FeCo2NiB4 (Pm) was studied in PET-OMat-S (machine-learned potential), where its compression modulus equals 282 GPa.
Within GGA-PBEsol, TiF2 (Fm-3m) is found to have a compression modulus of 125 GPa.
HfZrPtP (P21/m) was studied in MACE-MPA-0 (machine-learned potential), where its compression modulus equals 155 GPa.
Within DFT-LDA, AuBe (Pm-3m) (remark: doubtful) is found to have a compression modulus of 188 GPa.
PbGe7 (Pmm2) was studied in SevenNet-l3i5 (machine-learned potential), where its compression modulus equals 53 GPa.
ScN (P63/mmc) was studied in SevenNet-l3i5 (machine-learned potential), where its compression modulus equals 193 GPa. Experimentally, ScN (Fm-3m) has a bulk modulus of 221 GPa (powder, synchrotron XRD in a diamond anvil cell to 53.9 GPa).
Hf3N4 (Fd-3m) was studied in PET-OMat-S (machine-learned potential), where its compression modulus equals 210 GPa. Experiment gives Hf3N4 (I-43d) a bulk modulus of 227 GPa (powder, compression measurements).
In2AlP2As (I-4m2) was studied in GGA-PBEsol, where its compression modulus equals 69 GPa.
Within GFN1-xTB (tight binding), Ti4V3N7 (C2/m) is found to have a compression modulus of 216 GPa.
Within PW91, antiperovskite Ca3PbO (1 GPa) is found to have a compression modulus of 59 GPa.
In3P2Sb (I-4m2) (on the lattice of In3As2Sb) was studied in MACE-MPA-0 (machine-learned potential), where its compression modulus equals 39 GPa.
MgCd2ZnTe4 (P3m1) was studied in MACE-MPA-0+D3(BJ) (machine-learned potential), where its compression modulus equals 42 GPa.
Within GGA-PBE, Ca2BiNbO6 (Amm2) is found to have a compression modulus of 46 GPa.
CrFe2CoNi8 (P4/mmm) was studied in MEAM (force field), where its compression modulus equals 187 GPa.
In3GaAl2N6 (P3m1) was studied in PET-OMAD-S (machine-learned potential), where its compression modulus equals 156 GPa.
AlWN2 (P-3m1) was studied in GGA-PBEsol, where its compression modulus equals 328 GPa.
Within MACE-MPA-0 (machine-learned potential), PrN (Fm-3m) is found to have a compression modulus of 144 GPa.
MgYGaSnN4 (Pm) was studied in PET-OMat-S (machine-learned potential), where its compression modulus equals 118 GPa.
Within rigid-ion Morse (force field), Ba3Zr2SnO9 (P4/mmm) is found to have a compression modulus of 171 GPa.
rock-salt GaN (Fm-3m) was studied in WC, where its compression modulus equals 239 GPa. Measurements on it find a bulk modulus of 208 GPa (NaCl type, high-pressure phase, equation-of-state fit, high-pressure X-ray diffraction).
Within GGA-PBEsol, cubic SrHfO3 (4.5 GPa) is found to have a compression modulus of 194 GPa.
Within PET-OMat-S (machine-learned potential), Fe2IrPdNi4 (Pmmm) is found to have a compression modulus of 179 GPa.
half-Heusler HfPtGe was studied in PET-MAD-S 1.6+D3(BJ) (machine-learned potential), where its compression modulus equals 163 GPa.
Within spline MEAM (force field), open-framework Si (Si24) is found to have a compression modulus of 109 GPa. Experimentally, Si (Cmcm) has a bulk modulus of 91 GPa (powder, synchrotron X-ray diffraction in a diamond anvil cell).